Calculated properties

B1 NbC, +1.5% strain applied along the [111] axis by HSE => V/N 11 Å3/atom; vs measured: unstrained NbC (Fm-3m): volume 11.16 Å³/atom (diffraction)
SnCdSTe [Cm] by GGA-PBEsol => V/N 30 Å3/atom
ZrZn2N2 [P-3m1] by HSE => V/N 13 Å3/atom
SrSiO3 [Pm-3m], +1.5% strain applied along the [110] axis by MACE-MPA-0+D3(BJ) (machine-learned potential) => V/N 10 Å3/atom; vs measured: unstrained SrSiO3 (C2/c): volume 14.92 Å³/atom (293 K, diffraction)
MgTa2O6 [C2/m] by PBEsol+U (remark: doubtful: the cells may differ in a second way, such as a distortion that only some of them made, so their differences needn't come from the stated change) => V/N 12 Å3/atom; vs measured: MgTa2O6 (P42/mnm): volume 11.38 Å³/atom (diffraction)
NaCl-type NaBr, pressure: 3 GPa by PBEsol+D3(BJ) => V/N 22 Å3/atom; vs measured: NaBr (Fm-3m) at ambient pressure: volume 26.64 Å³/atom (diffraction)
MoBa3O6 [C2/m], biaxial ε∥ = +1%, (010) plane by r²SCAN => V/N 17 Å3/atom
Zn3Cd2MgTe6 [Cm] by r²SCAN+D3(BJ)-ATM => V/N 31 Å3/atom